First-principles data

With PBE, we obtain for BaNb$_{2}$O$_{6}$Sr (P4/mmm, tetragonal) (at p = 3 GPa) a volume of 13.5 Å³/atom.
With PBE, we obtain for BiLiO$_{3}$ (R-3c, rhombohedral) a volume of 12.4 Å³/atom.
Measurements on unstrained Mg2Pb (Fm-3m) find a volume of 26.62 Å³/atom (diffraction). With PET-OMat-S (machine-learned potential), we obtain for Mg$_{2}$Pb (Fm-3m, cubic) (ε_[001] = -3%, uniaxial) a volume of 27.1 Å³/atom.
With GFN1-xTB (tight binding), we obtain for MoSe$_{4}$W (P-3m1, trigonal) a volume of 19.3 Å³/atom.
Calculations on Ge$_{2}$O$_{6}$Sn (C222, orthorhombic) with SevenNet-0+D3(BJ) (machine-learned potential) yield a volume of 18.4 Å³/atom.
Calculations on MgCuO2 (P-6m2) (P3m1 order with 50% unlike pairs) with MACE-MPA-0 (machine-learned potential) yield a volume of 11.2 Å³/atom.
With MACE-MPA-0 (machine-learned potential), we obtain for C$_{2}$CrTi (R-3m, rhombohedral) (ε_[11-20] = +1%, uniaxial) a volume of 9.0 Å³/atom.
With PBE+rVV10L, we obtain for Li4CaCdGe2 (R-3m) a volume of 17.8 Å³/atom.
With PET-OMAD-S (machine-learned potential), we obtain for Mo$_{2}$N$_{5}$Si$_{2}$V (R3m, rhombohedral) (ε_[0001] = -1.5%, uniaxial) a volume of 8.7 Å³/atom.
Measurements on unstrained AlLaO3 (R-3c) find a volume of 10.85 Å³/atom (diffraction). Calculations on rhombohedral AlLaO$_{3}$ (R-3c, rhombohedral) (biaxially strained by +1.6% in the (0001) plane) with PBE yield a volume of 11.4 Å³/atom.
Calculations on Al$_{2}$FeLa$_{3}$O$_{9}$ (Cmmm, orthorhombic) with PBEsol yield a volume of 10.7 Å³/atom.
Calculations on PdCo (R-3m) with LDA yield a volume of 12.4 Å³/atom.
Experiment gives O2Sn (P42/mnm) a volume of 11.92 Å³/atom (diffraction). With PET-OMat-S (machine-learned potential), we obtain for anatase-type O$_{2}$Sn (I4$_{1}$/amd, tetragonal) a volume of 14.2 Å³/atom.
Calculations on Cu$_{2}$F$_{5}$Ni (C2/c, monoclinic) with PBE+U yield a volume of 12.1 Å³/atom.
Calculations on LaOPZn (P4/nmm, tetragonal) with PW91 yield a volume of 18.4 Å³/atom.
Calculations on HfO$_{4}$Zr (P-4m2, tetragonal) (biaxially strained by -1.5% in the (001) plane) with PBE yield a volume of 11.1 Å³/atom.